PBEsol run on Ni (space group No. 225) finished: density of states within about 0.4 eV of the Fermi energy = 1.498 states/eV per atom, electron spin polarization in an energy window around E_F = -67.91 %, largest local magnetic moment (spin contribution) = 0.659 μB; vs experiment: ordered moment = 0.6 μB (for Ni, reduced to saturation at 0 K)